Within DFT-HSE06, cesium thallium fluoride (CsTlF₃) in No. 225 is found to have a theoretical least direct gap of 3.75 eV.

sodium copper chromium sulfide (NaCuCr₂S₄) in No. 46 was studied in DFT-r2SCAN, where its theoretical least direct gap equals 1.10 eV.

In the lab, PbO (P4/nmm) shows a smallest direct gap of 2.84 eV (300 K, optical absorption). Within DFT-HSE06, PbO in P63/m is found to have a theoretical least direct gap of 3.16 eV.

When LiAsO3 (C2/c) is measured, the density is 3.66 g/cm³ (single crystal, pycnometry). LiAsO3 in Pnna was studied in r2SCANh, where its theoretical least direct gap equals 4.42 eV, its density equals 4.88 g/cm³ and its energy above competing phases equals 42 meV/atom.

Experimentally, Bi2S3 (Pnma) has a smallest direct gap of 1.7 eV (electrodeposited film). Bi2S3 in R-3c was studied in DFT-HSE06, where its theoretical least direct gap equals 1.81 eV.

Within DFT-HSE06, magnesium hafnium titanium nitride (Mg₂HfTiN₄) in No. 166 is found to have a theoretical least direct gap of 2.57 eV, a density of 6.57 g/cm³ and an energy above competing phases of 39 meV/atom.

Within DFT-HSE06, yttrium bismuth telluride (YBiTe₃) in No. 11 is found to have a theoretical least direct gap of 1.70 eV.

Ag₂HgSiTe₄ in No. 121 was studied in DFT-HSE06, where its theoretical least direct gap equals 0.68 eV.